## CaCo(SO4)2 (C2/m)
r²SCAN+U results
volume: 12.4 Å³ per atom

## rhombohedral Al7 Au3 Nd1 (R-3c)
DFT (r2SCAN) results
volume: 18.2 Å³ per atom
experimental value: volume = 18.07 Å³/atom (diffraction)

## rhombohedral Ag2 Ba4 In1 (R-3m)
DFT (r2SCAN) results
volume: 40.5 Å³ per atom

## tetragonal Cr1 Ni2 Pd1 (P4/mmm)
DFT (r2SCAN) results
volume: 12.4 Å³ per atom

## monoclinic Ho2 Pm1 Se6 Tl3 (C2/m)
r²SCAN+rVV10 results
volume: 28.7 Å³ per atom

## cubic C1 Mg23 Y6 (Fm-3m)
DFT (r2SCAN) results
volume: 23.8 Å³ per atom

## monoclinic Li4 Ni1 O6 Rh1 (C2)
r²SCAN+U results
volume: 8.4 Å³ per atom

## tetragonal Al2 Ga1 La1 Pt1 (I4mm)
DFT (r2SCAN) results
volume: 20.1 Å³ per atom